Calculated properties

Within PBEsol, WVC (I-4m2) (remark: without LO-TO splitting) is found to have a maximum zone-center phonon frequency (no LO-TO splitting) of 850 1/cm.
NbIr (Pmma) was studied in PW91, where its D(E) averaged from about 0.2 eV below to about 0.2 eV above E_F equals 0.966 states/eV per atom and its average v_F equals 4.250 10⁵ m/s.
Within PBEsol, zinc-blende GaP (F-43m) (-0.5% biaxial strain in the (001) plane) is found to have a longitudinal wave speed c_L in a polycrystal of 6.153 km/s, a S-wave velocity of the polycrystalline material of 3.567 km/s and an elastic Debye temperature θ_D of 434.4 K. Experiment gives unstrained GaP (F-43m) a longitudinal speed of sound of 6.32 km/s (298 K) and a transverse speed of sound of 3.75 km/s. Experiment gives unstrained GaP (zincblende, F-43m) a Debye temperature of 445 K.
clausthalite (PbSe) was studied in SCAN, where its V/N equals 29.1 Å³ per atom. Experiment gives PbSe (Fm-3m) a volume of 28.71 Å³/atom (diffraction).